Computed values

UCd2O5 (space group #15) by DFT-r2SCAN → m_h* (harmonic average over directions) 2.287 m_e
CaZr2Pt3 (space group #123) by N12 → ΔH_f -0.89 eV atom⁻¹
CrRh3 (space group #221), +2% biaxial strain parallel to (001), zero out-of-plane strain by DFT-r2SCAN → average DOS within approximately ±0.2 eV of the Fermi level 1.073 states/eV per atom, ⟨v_F⟩ 4.762 10⁵ m/s, spin polarization near the Fermi level 23.49 %, highest spin moment of any atom 2.817 μB
Mg4NiPd2Ag (space group #166) by DFT-r2SCAN → cell volume per atom 15.8 Å³ per atom
plutonium (space group #225) by OFR2 (remark: not the ground state) → cell volume per atom 20.7 Å³ per atom; vs experiment: Pu (P21/m): volume 20.03 Å³/atom (diffraction)
PdTe5 (space group #12), biaxial ε_∥ = -2%, (001) plane by DFT-PBEsol (remark: doubtful: it relaxed to a cell whose proportions differ from the given one's by over 8%) → reflectance R at λ = 589 nm 81.52 %, index of refraction n for 589 nm light 1.659, imaginary part of the refractive index at 589 nm 5.370, index of refraction n for 193 nm light 1.850, imaginary part of the refractive index at 193 nm 1.722
Ti3V3Ir2 (space group R32) by r2SCAN+rVV10 → ΔH_f -0.58 eV atom⁻¹
Na5HF4 (space group #12), biaxial ε_∥ = +1%, (010) plane by DFT-r2SCAN → strain energy E_s 0.427 meV per atom, mean in-plane stress σ_∥ (positive = tensile) 0.967 GPa
PtGe3S4 (space group #47) by PBEsol+SOC → average DOS within approximately ±0.2 eV of the Fermi level 0.346 states/eV per atom
B2 uranium monoantimonide by DFT-HSE06 → cell volume per atom 26.5 Å³ per atom; vs experiment: USb (Fm-3m): volume 29.66 Å³/atom (diffraction)
CsMg2Be2As3 (space group #47) by DFT-PBEsol → average electron effective mass 0.34 m_e
BiAs7S12 (space group #6) by r2SCAN+D3(BJ)+SOC (remark: doubtful: it includes the strain energy of another functional's geometry) → ΔH_f -0.20 eV atom⁻¹
GeTeS4 (space group #10) by rev-vdW-DF2 → cell volume per atom 22.1 Å³ per atom
CuAgSb2O4 (space group #1) by DFT-HSE06 → computed bandgap energy 2.65 eV
Y2Mn2Ga2B (space group #12), +1% biaxial strain parallel to (100), zero out-of-plane strain by HISS (remark: doubtful: it relaxed to a cell whose proportions differ from the given one's by over 8%) → average DOS within approximately ±0.2 eV of the Fermi level 0.249 states/eV per atom, strain energy E_s 2.416 meV per atom, mean in-plane stress σ_∥ (positive = tensile) 2.334 GPa
Ti3Nb3C4 (space group #156) by PET-OMat-S (machine-learned potential) → wavenumber of the lowest-lying optical phonon at the Brillouin zone centre (negative if imaginary) -50.43 cm^-1
HfCrRuAl (space group #216), +2.4% biaxial strain parallel to (111), zero out-of-plane strain by rSCAN → highest spin moment of any atom 3.330 μB
Li2ScMnSe4 (space group #10) by AM05 → average DOS within approximately ±0.2 eV of the Fermi level 0.231 states/eV per atom, spin polarization near the Fermi level 99.65 %, highest spin moment of any atom 3.818 μB
CuAlF6 (space group #147), biaxial ε_∥ = -2.4%, (0001) plane by PBEsol+DMFT → largest local d moment surviving at long times in the paramagnet 1.803 μB, largest instantaneous d-shell magnetic moment 1.849 μB
C40 chromium disilicide (space group #180), uniaxially strained by +1% along [0001], zero transverse strain by GW (G₀W₀@PBE) → computed smallest valence-to-conduction band gap at the same k-point 0.723 eV; vs experiment: unstrained CrSi2 (P6222): smallest direct gap 0.67 eV (optical absorption)
BaTeBr (space group #71) by DFT-r2SCAN → computed smallest valence-to-conduction band gap at the same k-point 1.163 eV
Mn3SnGe2 (space group #191) by SevenNet-0 (machine-learned potential) → wavenumber of the lowest-lying optical phonon at the Brillouin zone centre (negative if imaginary) 57.34 cm^-1
CaMg2CdTe3Se (space group #12) by sX-LDA → computed bandgap energy 0.60 eV
wurtzite aluminium nitride (space group #186), strained +4.5% in shear between [1-100] and [11-20] by HSEsol → computed smallest valence-to-conduction band gap at the same k-point 5.560 eV; vs experiment: unstrained AlN (2H, P63mc): band gap 6.2 eV (300 K)
RuNi6Cu5 (space group #71) by DFT-PBEsol → average DOS within approximately ±0.4 eV of the Fermi level 1.155 states/eV per atom, spin polarization near the Fermi level -15.84 %, highest spin moment of any atom 0.765 μB
GaAl4P4As (space group #82) by GFN1-xTB (tight binding) → Hill-averaged shear modulus G_H 36.44 GPa, Young's modulus (Voigt–Reuss–Hill average) 92.99 GPa, C11 110.0 GPa, C12 44.45 GPa, C13 52.95 GPa, C33 102.2 GPa
Ga4Al3Sb4As3 (space group #44) by DFT (LDA) → m_h* (harmonic average over directions) 0.109 m_e
Na2ScRuO6 (space group #139) by DFT-r2SCAN → cell volume per atom 12.1 Å³ per atom
IrPd5Si3 (space group #119) by HISS → cell volume per atom 14.9 Å³ per atom
C9H5N (space group #2), biaxial ε_∥ = -1.5%, (010) plane by HSE06+D3(BJ) → computed bandgap energy 3.78 eV
Cd2SeTe (space group #115), uniaxially strained by +3% along [100], zero transverse strain by CHGNet 0.3.0+D3(BJ) (machine-learned potential) (remark: without LO-TO splitting) → ω_max(Γ) 132 cm^-1
FeRhNi4 (space group #38), +2% biaxial strain parallel to (001), zero out-of-plane strain by DFT-PBEsol → magnetic moment 1.05 Bohr magnetons per atom